* Sn4SeTe7 (space group P3m1): rev-vdW-DF2 E_f -0.07 eV per atom
* KNbH3 (space group Pm-3m), +1% biaxial strain in the (111) plane: PET-OMAD-S (machine-learned potential) volume 12.3 Å3/atom
* CoAgSi2 (space group Pmn21), on the lattice of CoAgGe2: PBE ⟨dNN⟩ 2.404 Å, avg. 1NN shell distance (Si site) 2.299 Å
* InVO4 (space group Cmmm): rSCAN volume 11.2 Å3/atom [measured: InVO4 (Cmcm): volume 13.53 Å³/atom (diffraction)]
* Pt3Cd3Sn2 (space group Pmm2): PBE DOS within ~0.2 eV of EF 0.405 states/eV per atom
* Ba2ZrTiO6 (space group Pmm2), -2.25% biaxial strain in the (001) plane: rigid-ion Morse (force field) (remark: doubtful) E(ε) − E(0) 16.49 meV/atom, mean in-plane normal stress in the tension-positive convention -8.922 GPa
* GeHfO3 (space group Pm-3m): PBE computed band-gap energy 1.44 eV
* Ge6O (space group P-31m), at 10 GPa: PBEsol computed band-gap energy 0.00 eV
* GeSi11 (space group Pmm2): PBEsol (remark: doubtful) average electron effective mass 0.26 m₀
* GeScSbS4 (space group R3m): rev-vdW-DF2 volume 22.2 Å3/atom
* Pt2SiGe (space group Pmc21), on the lattice of Ni2SiGe: PBEsol DOS within ~0.2 eV of EF 0.197 states/eV per atom
* Pb2GaSbO6 (space group P4/mmm): MACE-MPA-0 (machine-learned potential) volume 13.2 Å3/atom
* TiNb3Ru8Al4 (space group R-3m): PET-OMat-S (machine-learned potential) E_f -0.66 eV per atom
* HfTiO4 (space group Pmn21), -1.5% uniaxial strain along [010]: PBEsol a 3.877 Å, b 6.115 Å, unit cell dimension c 9.352 Å, calculated density 4.350 g/cm3, ⟨dNN⟩ 1.881 Å, shortest center-to-vertex distance in the Hf coordination polyhedron 1.940 Å [measured: unstrained HfTiO4 (Pbcn): density 7.21 g/cm³]
* Al4Ga3As7 (space group R3m), R3m order with 43% unlike pairs: GFN1-xTB (tight binding) (remark: doubtful: it includes the strain energy of another functional's geometry) total energy with respect to the R3m configuration with 14% unlike-atom pairs -13.95 meV/atom
* FeB (space group Pnma), -1.2% uniaxial strain along [010]: WC DOS within ~0.2 eV of EF 0.762 states/eV per atom, DOS spin polarization near EF -76.40 %, maximum local spin moment 1.185 μB [measured: unstrained FeB (Pnma): ordered moment 1.1 μB (for Fe, 4 K, magnetisation)]
* NiAl2 (space group I4/mmm), +4.5% shear strain between [001] and [100]: PBEsol lowest zone-center optical phonon frequency (negative if imaginary) 181.2 1/cm
* TaCrN2 (space group Imm2): PBE E_f -0.80 eV per atom
* Hf3Zr2O10 (space group R-3m), at 16 GPa: SevenNet-0 (machine-learned potential) volume 10.4 Å3/atom
* Mg3ZnO4 (space group Pm-3m): rigid-ion Morse (force field) volume 9.4 Å3/atom
* Mo2PSe2 (space group R-3m): PBE+D3(BJ) E_f -0.29 eV per atom
* Cd2ZnS2Se (space group I-4m2), -1% biaxial strain in the (001) plane: Stillinger-Weber (force field) E(ε) − E(0) 1.680 meV/atom, mean in-plane normal stress in the tension-positive convention -1.141 GPa
* PtS2, freestanding sheet: PBE computed band-gap energy 1.78 eV
* Ag3Sn (space group Pm-3m): PET-OMAD-S (machine-learned potential) lowest zone-center optical phonon frequency (negative if imaginary) 92.48 1/cm